PET-OMat-S+D3(BJ) (machine-learned potential) gives Y$_{2}$Al$_{3}$BN$_{6}$ in Cm, No. 8 (at 4.5 GPa) a volume of 11.7 Å3/atom. Tersoff (force field) predicts that ordered Ge$_{0.1}$Si$_{0.9}$ in Cm, No. 8 (at 6 GPa) has a volume of 19.2 Å3/atom. EAM (force field) gives Fe (iron) in I4/mmm, No. 139 (+2.4% biaxial strain in the (001) plane) (remark: doubtful: it relaxed to a cell whose proportions differ from the given one's by over 8%) a volume of 11.2 Å3/atom. Experimentally, unstrained Fe (Im-3m) has a volume of 11.64 Å³/atom (10 K, diffraction). PET-MAD-S 1.6 (machine-learned potential) predicts that Cu$_{2}$O (cuprous oxide) in Pn-3m, No. 224 has a volume of 12.7 Å3/atom. In experiments on it, the volume is 12.96 Å³/atom (diffraction). r2SCAN predicts that InCuO in P4$_{3}$22, No. 95 (at 6 GPa) has a volume of 16.6 Å3/atom. PBE+D3(BJ) gives MgCrPCl in R3m, No. 160 a volume of 18.7 Å3/atom. PET-MAD-S 1.6 (machine-learned potential) gives ordered Ge$_{2.5}$Si$_{0.5}$N$_{4}$ in Pm, No. 6 a volume of 12.0 Å3/atom. MACE-MPA-0 (machine-learned potential) gives ordered Al$_{0.5}$Ga$_{0.5}$F$_{3}$ in R-3, No. 148 (+0.75% biaxial strain in the (0001) plane) a volume of 12.1 Å3/atom. PBE gives ordered Ta$_{0.2}$Nb$_{0.8}$N in R-3m, No. 166 a volume of 10.8 Å3/atom. PET-OMat-S (machine-learned potential) predicts that ordered Ge$_{0.125}$Si$_{0.875}$ in R3m, No. 160 has a volume of 20.8 Å3/atom. PBEsol gives ordered AgMg$_{0.5}$Hg$_{0.5}$AsS$_{3}$ in P1, No. 1 (-0.75% uniaxial strain along [100]) a volume of 20.9 Å3/atom. PBEsol predicts that B2 CoFe in Pm-3m, No. 221 has a volume of 11.1 Å3/atom. When it is measured, the volume is 11.66 Å³/atom (diffraction). PET-MAD-S 1.6 (machine-learned potential) predicts that Mg5In in P-62m has a volume of 22.5 Å3/atom. PBE gives KPb$_{2}$PCl$_{2}$ in P-6m2, No. 187 a volume of 29.9 Å3/atom. revPBE gives Li2NaPb in Fm-3m a volume of 23.0 Å3/atom. MACE-MPA-0 (machine-learned potential) predicts that SrHfO$_{3}$ (strontium hafnate) in Cmcm, No. 63 (+0.5% uniaxial strain along [100]) has a volume of 14.0 Å3/atom. PBE predicts that In$_{6}$PAs$_{4}$Sb in Pm, No. 6 (+1% biaxial strain in the (001) plane) has a volume of 30.6 Å3/atom. AM05 gives Cs$_{3}$ScCl$_{6}$ in Fm-3m, No. 225 a volume of 37.9 Å3/atom. As measured, it has a volume of 34.44 Å³/atom (293 K, diffraction). PBE+U predicts that AgMnAsO4 in P-1 has a volume of 14.2 Å3/atom. PET-OMat-S (machine-learned potential) predicts that Ru4GeSi3 in R3 (+1.5% biaxial strain in the (0001) plane) has a volume of 13.9 Å3/atom. MACE-MPA-0 (machine-learned potential) predicts that Co$_{3}$Cu in C2/m, No. 12 has a volume of 11.2 Å3/atom. PET-OMat-S+D3(BJ) (machine-learned potential) predicts that Hf$_{2}$GeO$_{6}$ in I4/mmm, No. 139 (at 8 GPa) has a volume of 10.0 Å3/atom. CHGNet 0.3.0 (machine-learned potential) gives MnNbO$_{4}$ in Cmmm, No. 65 (at 4 GPa) a volume of 11.5 Å3/atom. EAM (force field) gives Cu3Au-type TiPt$_{3}$ a volume of 15.5 Å3/atom. In experiments on it, the volume is 14.80 Å³/atom (diffraction).